First-principles data

## rhombohedral Sr<sub>2</sub>Ni<sub>2</sub>Si (R-3m, no. 166)
r2SCAN+rVV10 results
net moment: 0.00 μB per atom

## tetragonal CdZn<sub>4</sub>S<sub>5</sub> (I-4, no. 82)
DFT (r2SCAN) results
net moment: 0.00 μB per atom

## AlSe (R3m)
r2SCAN+rVV10 results
net moment: 0.00 μB per atom

## orthorhombic La<sub>2</sub>MgCo<sub>2</sub> (Cmmm, no. 65)
DFT-PBEsol results
net moment: 0.00 μB per atom

## orthorhombic Sr<sub>7</sub>In<sub>3</sub>N<sub>2</sub> (Cmmm, no. 65)
r2SCAN+rVV10 results
net moment: 0.00 μB per atom

## hexagonal La<sub>4</sub>TeS<sub>3</sub> (P6<sub>3</sub>/mmc, no. 194)
r2SCAN+rVV10 results
net moment: 0.00 μB per atom

## hexagonal Sc<sub>3</sub>Pt<sub>2</sub>In<sub>3</sub> (P-62m, no. 189)
r2SCAN+rVV10 results
net moment: 0.00 μB per atom

## tetragonal RuPt<sub>3</sub> (P4/mmm, no. 123)
DFT (r2SCAN) results
net moment: 0.00 μB per atom

## monoclinic UGe<sub>3</sub> (C2/m, no. 12)
DFT (r2SCAN) results
net moment: 0.00 μB per atom

## tetragonal AlRu<sub>2</sub>O<sub>6</sub> (P4<sub>2</sub>/mnm, no. 136)
DFT (r2SCAN) results
net moment: 0.00 μB per atom

## monoclinic Ga<sub>8</sub>TiGe<sub>3</sub>Br<sub>32</sub> (C2/m, no. 12)
rev-vdW-DF2 results
remark: the magnetic order is undecided
net moment: 0.05 μB per atom

## double perovskite bismuth nickel manganese oxide (P2<sub>1</sub>/c, no. 14)
r2SCAN+U results
net moment: 0.50 μB per atom
expt.: Bi2NiMnO6 (monoclinic rock-salt ordered double perovskite, C2): saturation moment per atom = 0.41 μB (ceramic, 5 K, SQUID magnetometry)

## orthorhombic ZnZrN<sub>2</sub> (Pna2<sub>1</sub>, no. 33)
r2SCAN+rVV10 results
net moment: 0.00 μB per atom

## CuB11S12O54 (P1)
r2SCAN+rVV10 results
remark: the magnetic order is undecided
net moment: 0.03 μB per atom

## tetragonal CaCuF<sub>4</sub> (I4/mcm, no. 140)
r2SCAN+U results
net moment: 0.00 μB per atom

## orthorhombic Nb<sub>4</sub>AlC<sub>2</sub> (Cmcm, no. 63)
DFT (r2SCAN) results
net moment: 0.00 μB per atom

## rhombohedral La<sub>4</sub>MgMo<sub>2</sub>O<sub>12</sub> (R-3, no. 148)
r2SCAN+U results
net moment: 0.00 μB per atom

## tetragonal Mg<sub>2</sub>Cd<sub>3</sub>Se<sub>5</sub> (I-4m2, no. 119)
r2SCAN+rVV10 results
net moment: 0.00 μB per atom

## trigonal Bi<sub>4</sub>As<sub>2</sub>Se<sub>3</sub> (P-3m1, no. 164)
r2SCAN+rVV10 results
net moment: 0.00 μB per atom

## tetragonal TlCu<sub>4</sub>Se<sub>3</sub> (P4/mmm, no. 123)
DFT-PBEsol results
net moment: 0.00 μB per atom

## tetragonal Hf<sub>2</sub>Ni<sub>2</sub>Sn (P4<sub>2</sub>/mnm, no. 136)
DFT (r2SCAN) results
net moment: 0.00 μB per atom

## monoclinic Sr<sub>2</sub>Ti<sub>6</sub>O<sub>13</sub> (C2/m, no. 12)
DFT (r2SCAN) results
net moment: 0.00 μB per atom

## hexagonal Y<sub>3</sub>CuSiS<sub>7</sub> (P6<sub>3</sub>, no. 173)
r2SCANh results
net moment: 0.00 μB per atom

## Ho5NiBi2 (Pnma)
r2SCAN+rVV10 results
remark: 4f moments left out
net moment: 0.13 μB per atom